First-principles data

1. scheelite-type BaWO4 in I41/a, -2.4% uniaxial strain along [001]: PET-OMAD-S (machine-learned potential) volume 16 Å³/atom
2. La2SiO5 in C2/c, -1.5% biaxial strain in the (001) plane: r2SCAN meta-GGA volume 16 Å³/atom
3. Nb7Sn in I4/mmm: MACE-MPA-0 (machine-learned potential) volume 19 Å³/atom
4. SrCl2 in P-3m1: vdW-DF3-opt1 volume 31 Å³/atom [lab value: SrCl2 (Fm-3m): volume = 28.30 Å³/atom (diffraction)]
5. Rh2In3 in P-3m1: DFT (PBEsol) volume 19 Å³/atom
6. Mn7Fe2O6 in C2/m: r2SCAN meta-GGA volume 12 Å³/atom
7. LuBiO4 in I41/amd: DFT (PBEsol) volume 15 Å³/atom
8. MgTiZn in P4/nmm: DFT (PBEsol) volume 17 Å³/atom
9. MnTaNb in P3m1: MS1 volume 15 Å³/atom
10. Cd5MgS3Te3 in Cm: r2SCAN meta-GGA volume 30 Å³/atom
11. Sb2Ga2NAs3 in P3m1: DFT (PBEsol) volume 24 Å³/atom
12. NbPtCu4 in F-43m, +3.6% biaxial strain in the (001) plane: r2SCAN meta-GGA volume 13 Å³/atom